{"compound": "NbTi2O6", "space_group": "No. 164", "method": "PBE+U", "electron spin polarization in an energy window around EF [%]": 99.00, "highest spin magnetic moment among all atomic sites [Bohr magnetons]": 0.429}
{"compound": "Mg2Cd3Hg3S8", "space_group": "No. 16", "method": "PBE", "E_f [eV per atom]": -0.63}
{"compound": "VW2NbS8", "space_group": "No. 25", "system": "+1% strain applied along the [100] axis", "method": "PBE+D3(BJ)", "net spin moment [μB/atom]": 0.11}
{"compound": "HfMo2", "space_group": "No. 227", "system": "uniaxial [110] strain of +1%, laterally clamped", "lab value": "unstrained HfMo2 (Laves): band gap 0 eV (a metal, no gap)", "method": "PBEsol", "calculated band gap [eV]": 0.00}
{"compound": "Si4Ge3Sn", "space_group": "Pmm2", "method": "LDA", "calculated band gap [eV]": 0.00}
{"compound": "rock-salt germanium monoselenide", "lab value": "GeSe (orthorhombic layered, Pnma): smallest direct gap 1.21 eV (300 K, photoreflectance)", "method": "HSE06", "calculated smallest valence-to-conduction band gap at the same k-point [eV]": 0.197}
{"compound": "Be2BiBr", "space_group": "No. 156", "method": "HSE06", "calculated band gap [eV]": 0.00}
{"compound": "HfZrSiGeO8", "space_group": "No. 119", "system": "+1.5% strain applied along the [110] axis", "method": "PET-OMat-S (machine-learned potential)", "cell volume per atom [Å^3/atom]": 11.6}
{"compound": "W4CoP", "space_group": "No. 124", "system": "at the lattice parameters of Nb4CoP", "method": "PBE", "avg. NN distance rNN [angstrom]": 2.577, "⟨d⟩ from the W site to its 15 NNs [angstrom]": 2.995}
{"compound": "CoCu", "space_group": "No. 187", "method": "SevenNet-l3i5 (machine-learned potential)", "remark": "without LO-TO splitting", "highest phonon wavenumber at q = 0 (without LO–TO splitting) [cm⁻¹]": 294}
{"compound": "Mg6SSe5", "space_group": "No. 8", "method": "PET-OMAD-S (machine-learned potential)", "cell volume per atom [Å^3/atom]": 25.5}
{"compound": "Cd7S5Se2", "space_group": "No. 160", "system": "+2% strain applied along the [1-100] axis", "method": "Stillinger-Weber (force field)", "energy difference ΔE with respect to the unstrained lattice [meV per atom]": 3.032, "σ_uniaxial (tensile > 0) [GPa]": 1.899}
{"compound": "Pd2Ni2SiGe3", "space_group": "No. 6", "system": "-1.5% strain applied along the [100] axis", "method": "PBEsol", "cell volume per atom [Å^3/atom]": 14.1}
{"compound": "HfTiS4", "system": "2D slab, biaxial strain ε∥ = +1%", "method": "PBE", "electron affinity [eV]": 5.64}
{"compound": "Rb4TiPtH12", "space_group": "No. 164", "method": "PBEsol", "electron band mass [m0]": 3.72}
{"compound": "Ti2GeO", "space_group": "Cmmm", "method": "PBEsol", "cell volume per atom [Å^3/atom]": 14.0}
{"compound": "Hg3S2Se", "space_group": "No. 156", "system": "pressure: 4 GPa", "method": "Stillinger-Weber (force field)", "remark": "without LO-TO splitting", "highest phonon wavenumber at q = 0 (without LO–TO splitting) [cm⁻¹]": 362}
{"compound": "Cd3S2Se", "space_group": "P2/m", "system": "-2.4% biaxial strain in the (001) plane", "method": "PBEsol", "lattice constant a [angstrom]": 6.564, "lattice parameter b [angstrom]": 3.780, "lattice parameter c [angstrom]": 9.733, "theoretical density [g/cm³]": 6.607, "avg. NN distance rNN [angstrom]": 2.696, "minimum distance from Cd to its nearest neighbors [angstrom]": 2.666}
{"compound": "HfV2Nb2N5", "space_group": "No. 107", "method": "SevenNet-l3i5 (machine-learned potential)", "elastic stiffness constant C44 [GPa]": 39.67, "Poisson's ratio from the Hill-averaged bulk and shear moduli": 0.366, "longitudinal acoustic velocity (polycrystalline average) [km s⁻¹]": 6.867, "isotropic aggregate VS [km s⁻¹]": 3.156, "ΘD (elastic) [K]": 483.2}
{"compound": "Pb2ZrHfO6", "space_group": "No. 99", "system": "(001) in-plane biaxial strain of +1%", "method": "MACE-MPA-0 (machine-learned potential)", "energy difference ΔE with respect to the unstrained lattice [meV per atom]": 2.027, "average in-plane normal stress (+ tensile, − compressive) [GPa]": 2.193}
{"compound": "Zr3Cu2Zn", "space_group": "No. 227", "system": "pressure: 9 GPa", "method": "rSCAN", "density of states within about 0.4 eV of the Fermi energy [states/eV per atom]": 0.916}
{"compound": "BaSrHfNbO6", "space_group": "No. 47", "method": "SevenNet-0 (machine-learned potential)", "GH [GPa]": 71.17, "E_Hill [GPa]": 185.4, "Poisson's ratio from the Hill-averaged bulk and shear moduli": 0.303, "longitudinal acoustic velocity (polycrystalline average) [km s⁻¹]": 6.041, "isotropic aggregate VS [km s⁻¹]": 3.213, "ΘD (elastic) [K]": 440.7}
{"compound": "YScSi2O7", "space_group": "No. 15", "system": "ordered, space group C2, 33% unlike pairs", "method": "r2SCAN", "energy measured from that of the C2 ordering with an unlike-pair fraction of 100% [meV per atom]": 21.78}
{"compound": "Ti4N4SO", "space_group": "No. 8", "method": "PBEsol", "electron band mass [m0]": 1.00}
{"compound": "MgZnSi2N4", "space_group": "Pc", "system": "at 10 GPa", "method": "PET-MAD-S 1.6 (machine-learned potential)", "cell volume per atom [Å^3/atom]": 10.0}
{"compound": "VReS2Te2", "space_group": "No. 187", "system": "(0001) in-plane biaxial strain of -0.75%", "method": "rev-vdW-DF2", "cell volume per atom [Å^3/atom]": 20.0}
{"compound": "Mg2Cd", "space_group": "Cmcm", "system": "+2.4% uniaxial strain along [010]", "method": "LDA", "calculated band gap [eV]": 0.00}
{"compound": "HfVN2", "space_group": "No. 123", "system": "spin-polarized, FM", "method": "r2SCAN", "net spin moment [μB/atom]": 0.53}
{"compound": "Ca2InPO2", "space_group": "No. 139", "method": "MACE-MPA-0 (machine-learned potential)", "wavenumber of the lowest-lying optical phonon at the Brillouin zone centre (negative if imaginary) [cm⁻¹]": -156.8}
{"compound": "HgTe (mercuric telluride)", "space_group": "No. 194", "method": "PBE", "average vF [10⁵ m/s]": 2.565, "total-energy difference E − E_P3121 [meV per atom]": 84.80}
{"compound": "GaSb (gallium antimonide)", "space_group": "No. 221", "lab value": "GaSb (F-43m): density 5.61 g/cm³ (300 K)", "method": "PBEsol", "theoretical density [g/cm³]": 7.165, "avg. NN distance rNN [angstrom]": 3.066, "lattice constant a [angstrom]": 3.540, "⟨d⟩ from the Ga site to its 8 NNs [angstrom]": 3.066}
{"compound": "GeSi2O6", "space_group": "No. 21", "system": "+1% strain applied along the [010] axis", "method": "PBE0@PBE", "calculated smallest valence-to-conduction band gap at the same k-point [eV]": 7.359}